Computed values

According to r²SCAN, tetragonal yttrium manganese silicide (YMnSi) [#129] has a volume of 19 Å³ per atom.
According to r²SCAN, orthorhombic BaSeO<sub>4</sub> [#62] has a volume of 16 Å³ per atom. In experiments on it, the volume is 15.65 Å³/atom (diffraction).
At the r2SCAN+rVV10 level, Mg2ZnS3 [Cc] shows a volume of 21 Å³ per atom.
At the r²SCAN level, Li3Au3Sn2 [R3m] shows a volume of 18 Å³ per atom.